Calculated properties

Compound	Space group	System	Theory	Result	experiment
cubic ordered Sr$_{0.75}$Ca$_{0.25}$	Pm$\bar{3}$m	-	PET-OMAD-S (machine-learned potential)	bulk modulus 13 GPa	-
gamma titanium aluminide	-	-1.6% uniaxial strain along [110]	PET-OMAD-S (machine-learned potential)	volume 15.7 Å³/atom	-
V	Im-3m	+1.5% biaxial strain in the (110) plane	r2SCAN	volume 13.3 Å³/atom	unstrained V (Im-3m): volume 13.73 Å³/atom (diffraction)
cubic Li$_8$SeO$_3$	Pm$\bar{3}$m	-	HSE06@PBE	computed band gap 4.05 eV	-